Simulation summary

## CaC2-II (space group C2/c)
PET-OMat-S (machine-learned potential) results
atomic volume: 16 Å³/atom
observed: CaC2 (P-1): volume 16.32 Å³/atom (diffraction)